According to r2SCAN+rVV10, C16H10N4O5 (C2/c, No. 15) has an electron DOS effective mass of 4.2 m_e, a CB effective density of states at 300 K of 2.1e+20 cm⁻³, an energy separation to the next conduction band of 0.01 eV, a mh of 3.5 m_e, a valence band DOS mass of 3.5 m_e and an effective density of states at the valence band edge at 300 K of 1.7e+20 cm⁻³.
According to r2SCAN, Hf3ZrO8 (P1) has a bulk modulus −V(∂P/∂V) of 218 GPa.
According to r2SCAN+U, SrCoPuO6 (P-31c, No. 163) has a first-neighbor distance r(Co–O) of 1.92 angstrom, a first-neighbor distance r(Pu–O) of 2.00 angstrom and a first-neighbor distance r(Sr–O) of 2.51 angstrom.
At the r2SCAN level, LaY(PO4)2 (P-3m1, No. 164) shows a single-crystal elastic constant C11 of 182 GPa, a single-crystal elastic constant C12 of 91.2 GPa, a single-crystal elastic constant C13 of 68.0 GPa, a single-crystal elastic constant C33 of 179 GPa, a single-crystal elastic constant C44 of 52.4 GPa and a single-crystal elastic constant C14 of 30.6 GPa.
According to r2SCAN, Ag7Zn3Al2 (P-1, No. 2) has a ρ × λ (worst axis) of 16.7 ×10⁻¹⁶ Ω m².
At the r2SCAN level, SrScCu10 (Pmmm, No. 47) shows a Vzz(Sr) of 6.21 ×10²¹ V/m², a Sr quadrupolar asymmetry parameter ηQ of 0.00, a Sr NQCC (absolute value) of 45.8 MHz, a maximum strontium nuclear quadrupole resonance (NQR) frequency of 7.64 MHz, a Vzz(Sc) of 3.81 ×10²¹ V/m² and a Sc quadrupolar asymmetry parameter ηQ of 0.29.
At the r2SCAN+rVV10 level, KNaVSe3 (C2/c, No. 15) shows a ΔHf of -1.13 eV per atom.
Experimentally, Cu2As2O7 (C2/c) has a Néel temperature of 10 K (roughly, from the magnetic susceptibility, on a single crystal). At the r2SCAN+U level, β-Cu2As2O7 shows an AFM ordering temperature (TN) of 33 K, a mean-field critical temperature of 56 K, a paramagnetic Curie temperature θp of -52 K, a magnon bandwidth of 29 meV, a spin-wave velocity along the fastest direction of 11 km s⁻¹ and a lowest magnon velocity of 5.7 km s⁻¹.
At the r2SCAN shifted to the HSE06 gap level, RbLi6SbO6 (R-3m) shows an ordinary refractive index at 589 nm of 1.76 and a refractive index for 589 nm light polarised parallel to the c-axis of 1.73.
At the r2SCAN shifted to the HSE06 gap level, Ca5Ge2As6 (Pbam) shows a computed absorption edge offset above Eg of 0.29 eV, a photon energy at which the direct absorption coefficient reaches 10 μm⁻¹ of 1.78 eV, an α_dir(589 nm) of 16 per μm and an ideal solar cell efficiency for a 0.5 μm thick absorber with direct absorption only of 10.8 %.
According to r2SCAN+rVV10, Rb2U2TiSe6 (C2/m, No. 12) has a Ti NQCC (absolute value) of 7.53 MHz and a maximum titanium nuclear quadrupole resonance (NQR) frequency of 1.60 MHz.
At the r2SCAN level, Rb2KCdF5 (Immm, No. 71) shows an average volume per atom of 19.9 Å³ per atom.
According to r2SCAN+rVV10 shifted to the HSE06 gap, C24H18Cl2N4O2 (P-1) has a refractive index at 589 nm for light polarized at 32° to a of 1.66, a n at 589 nm along the indicatrix axis 19° from the crystallographic c axis of 2.31 and a n (λ = 589 nm, E at 34° to b) of 3.75.
According to r2SCAN, CoNi3Cu2 (P-3m1) has an average atomic basin volume of cobalt from Bader analysis of 10.6 Å^3, an average atomic basin volume of nickel from Bader analysis of 11.0 Å^3 and an average atomic basin volume of copper from Bader analysis of 11.0 Å^3.
According to r2SCAN, Fe2Ni21B6 (Fm-3m, No. 225) has a ΔHf of -0.22 eV per atom.
At the r2SCAN+rVV10 level, CsScP2Se7 (C2, No. 5) shows an energy separation ΔE to the next valence band of 0.04 eV.